First-principles data

Se₂Te₆Ti₃W (P3m1)
functional: rev-vdW-DF2
volume: 25.5 Å^3/atom

Ge₄S₂SeTe (Pm), -2% biaxial strain in the (001) plane
functional: DFT-LDA
remark: doubtful: this method may have relaxed the cell to another structure than the given one
volume: 21.0 Å^3/atom

TaTe₄W (P6̄m2), -1% biaxial strain in the (0001) plane
functional: DFT-LDA
volume: 24.2 Å^3/atom

hexagonal-diamond Ge (P6₃/mmc), +1.2% biaxial strain in the (0001) plane
functional: Tersoff (force field)
volume: 23.1 Å^3/atom
expt.: unstrained Ge (Fd-3m): volume 22.64 Å³/atom (298 K, diffraction)

cubic perovskite MgO₃Sn
functional: PET-MAD-S 1.6 (machine-learned potential)
volume: 12.6 Å^3/atom

CNi₂V₃W (Fd3̄m)
functional: DFT (PBE)
volume: 12.1 Å^3/atom

TiCo2Al (P4/mmm), -2.4% uniaxial strain along [001]
functional: DFT-LDA
volume: 11.5 Å^3/atom

C₃Hf₂Ti (P3̄m1), -1.5% biaxial strain in the (0001) plane
functional: PET-OMAD-S (machine-learned potential)
volume: 11.2 Å^3/atom

CoCu (R3̄m)
functional: DFT (PBE)
volume: 11.5 Å^3/atom

ordered In₀.₅Al₀.₅N (P3m1)
functional: DFT (r2SCAN)
volume: 12.9 Å^3/atom

ordered Ge₀.₂₅Si₀.₇₅O₂ (C2), -1.6% biaxial strain in the (001) plane
functional: DFT (PBEsol)
volume: 14.3 Å^3/atom

Ag₂Au₃In₂Sn₃ (Pm), at 1.5 GPa
functional: DFT (PBEsol)
volume: 21.4 Å^3/atom

CdS₅ (Pmn2₁)
functional: PBE+D3(BJ)
volume: 27.8 Å^3/atom

AlGa₂InSb₄ (Pmm2), -0.8% biaxial strain in the (001) plane
functional: DFT (PBEsol)
volume: 29.9 Å^3/atom

rhombohedral BaO₃Ti (R3m), +0.8% uniaxial strain along [0001]
functional: DFT (PBE)
volume: 13.6 Å^3/atom
expt.: unstrained BaO3Ti (R3m): volume 12.85 Å³/atom (diffraction)

HfS₂ (Fd3̄m)
functional: DFT (PBEsol)
volume: 22.0 Å^3/atom